{"formula": "O6 Pa2 Sn1", "sg": "P-31m", "xc": "r²SCAN+rVV10", "mean atomic volume [A^3/atom]": 16}
{"formula": "Ga1 O3 Tl1", "sg": "P63/mmc", "xc": "r²SCAN", "mean atomic volume [A^3/atom]": 12}
{"formula": "Ca1 Hf2 Mg1 N4", "sg": "R-3m", "xc": "r²SCAN", "mean atomic volume [A^3/atom]": 12}
{"formula": "B2 C2 Y1", "sg": "Pmmm", "xc": "r²SCAN", "mean atomic volume [A^3/atom]": 10}
{"formula": "Cu2AgAu7AlO2", "sg": "P3m1", "xc": "r²SCAN+rVV10", "mean atomic volume [A^3/atom]": 15}
{"formula": "Cs1 O2 Sc1", "sg": "I-42d", "xc": "r²SCAN+rVV10", "mean atomic volume [A^3/atom]": 20}
{"formula": "K1 Li1 Na1 P1", "sg": "P-3m1", "xc": "r²SCAN", "mean atomic volume [A^3/atom]": 24}
{"formula": "Bi1 Pd1 Th1", "sg": "F-43m", "xc": "r²SCAN+rVV10", "mean atomic volume [A^3/atom]": 27}
{"formula": "Ag2 Cr2 O7", "sg": "C2/m", "experimental value": "Ag2 Cr2 O7 (P-1): volume = 13.74 Å³/atom (diffraction)", "xc": "r²SCAN+rVV10", "mean atomic volume [A^3/atom]": 14}
{"formula": "Mo2CH", "sg": "P4/mmm", "xc": "r²SCAN", "mean atomic volume [A^3/atom]": 10}
{"formula": "Al7Si", "sg": "Fm-3m", "xc": "r²SCAN", "mean atomic volume [A^3/atom]": 16}
{"formula": "Ag1 Sc1 Te2", "sg": "P3m1", "xc": "HSE06+D3", "mean atomic volume [A^3/atom]": 28}
{"formula": "La1 Yb1", "sg": "Pm-3m", "xc": "r²SCAN", "mean atomic volume [A^3/atom]": 37}
{"formula": "LiCaPb", "sg": "P-6m2", "xc": "r²SCAN", "mean atomic volume [A^3/atom]": 26}
{"formula": "Rb2 Sn1 Zn1", "sg": "Cmcm", "xc": "HSE", "mean atomic volume [A^3/atom]": 40}
{"formula": "Hf2Ta3Pd", "sg": "P4/mmm", "xc": "r²SCAN", "mean atomic volume [A^3/atom]": 19}
{"formula": "Ag4 Si4 Y3", "sg": "Immm", "xc": "r²SCAN", "mean atomic volume [A^3/atom]": 19}
{"formula": "Cl1 In1 Se1", "sg": "R3m", "xc": "HSE06+D3", "mean atomic volume [A^3/atom]": 26}
{"formula": "Sb2I3Cl3", "sg": "R3", "xc": "r²SCAN+rVV10", "mean atomic volume [A^3/atom]": 38}
{"formula": "Cd6 O20 Te1 Ti6", "sg": "P1", "xc": "r²SCAN", "mean atomic volume [A^3/atom]": 12}
{"formula": "Cs1 Li1 Mo1 O4", "sg": "Pc", "xc": "r²SCAN+U", "mean atomic volume [A^3/atom]": 21}
{"formula": "I1 S2 Tl5", "sg": "I4/mcm", "xc": "r²SCAN+rVV10", "mean atomic volume [A^3/atom]": 31}
{"formula": "ordered GeTe0.5Se0.5", "sg": "R3m", "xc": "r²SCAN+rVV10", "mean atomic volume [A^3/atom]": 25}
{"formula": "SeBr4", "sg": "I-42m", "experimental value": "SeBr4 (P31c): volume = 34.18 Å³/atom (diffraction)", "xc": "r²SCAN+D4", "mean atomic volume [A^3/atom]": 35}
{"formula": "LuCd3", "sg": "Cmcm", "experimental value": "volume = 22.39 Å³/atom (diffraction)", "xc": "r²SCAN", "mean atomic volume [A^3/atom]": 22}
{"formula": "Rb1 Sb1 Te2", "sg": "Fd-3m", "xc": "r²SCAN+rVV10", "mean atomic volume [A^3/atom]": 37}
{"formula": "Ba1 S4 Ta2", "sg": "Pmc21", "xc": "r²SCAN", "mean atomic volume [A^3/atom]": 22}
{"formula": "La2 Mg1 Si2 Te2", "sg": "P3m1", "xc": "r²SCAN", "mean atomic volume [A^3/atom]": 29}
{"formula": "C1 N1 Ta3", "sg": "P63mc", "xc": "r²SCAN", "mean atomic volume [A^3/atom]": 12}
{"formula": "Cu1 Na1 O2", "sg": "Cmcm", "experimental value": "Cu1 Na1 O2 (C2/m): volume = 11.44 Å³/atom (diffraction)", "xc": "r²SCAN", "mean atomic volume [A^3/atom]": 13}
{"formula": "H3 K1 Zn1", "sg": "R3m", "xc": "r²SCAN", "mean atomic volume [A^3/atom]": 15}
{"formula": "rhombohedral CsGeCl3", "sg": "R3m", "xc": "r²SCAN+rVV10", "mean atomic volume [A^3/atom]": 31}